Computed values

Task: estimate the PBEsol result for CdMnSe2 in Cm (uniaxial strain ε = +0.75% along [001]).
Answer: volume per atom 25.9 A^3/atom

Task: estimate the PBE result for Ge2Sn2S2TeSe in Pmm2.
Answer: volume per atom 25.9 A^3/atom

Task: estimate the PBEsol result for ilmenite-type MgSiO3 ((0001) in-plane biaxial strain of -2%).
Answer: volume per atom 8.7 A^3/atom
In the lab, unstrained MgSiO3 (R-3) shows a volume of 8.75 Å³/atom (diffraction).

Q: What does PET-MAD-S 1.6 (machine-learned potential) give for GeSi5C6 in P3m1?
A: The volume per atom is 10.6 A^3/atom.

Q: What does SevenNet-0 (machine-learned potential) give for Tl2InGaSe4 in I-42m (uniaxial strain ε = +1.5% along [001])?
A: The volume per atom is 29.0 A^3/atom.

Task: estimate the PET-OMat-S (machine-learned potential) result for KRbCr2O3 in R-3m (at 3 GPa) (remark: doubtful: it relaxed to a cell whose proportions differ from the given one's by over 8%).
Answer: volume per atom 21.7 A^3/atom

Task: estimate the WC result for Al.
Answer: volume per atom 16.4 A^3/atom
In experiments on it, the volume is 16.60 Å³/atom (diffraction).

Task: estimate the AM05 result for Tl2SnGeCl6 in Pm.
Answer: volume per atom 29.4 A^3/atom

Q: What does CHGNet 0.3.0 (machine-learned potential) give for V3RuCo2Si3 in Imm2 ((001) in-plane biaxial strain of +2.4%)?
A: The volume per atom is 15.0 A^3/atom.

Task: estimate the PBE result for In2GaAlSe6 in P-6m2.
Answer: volume per atom 25.7 A^3/atom

Task: estimate the r²SCAN result for GaAl3N4 in P-4m2 ((110) in-plane biaxial strain of -3.6%).
Answer: volume per atom 10.3 A^3/atom

Task: estimate the MACE-MPA-0 (machine-learned potential) result for GeSc2Se2Te2 in I-4m2 ((001) in-plane biaxial strain of -0.75%).
Answer: volume per atom 26.4 A^3/atom

Q: What does PBE give for HfTi2MoN4 in P3m1 (under 1.5 GPa)?
A: The volume per atom is 10.2 A^3/atom.

Task: estimate the PET-OMAD-S (machine-learned potential) result for Al3AsSb2 in P3m1.
Answer: volume per atom 27.0 A^3/atom

Task: estimate the PBE result for Mn in Fm-3m (remark: doubtful).
Answer: volume per atom 10.8 A^3/atom
In experiments on Mn (I-43m), the volume is 12.20 Å³/atom (diffraction).

Task: estimate the PET-OMAD-S (machine-learned potential) result for CsSrBr3 in Pnma (uniaxial strain ε = -0.75% along [010]).
Answer: volume per atom 39.3 A^3/atom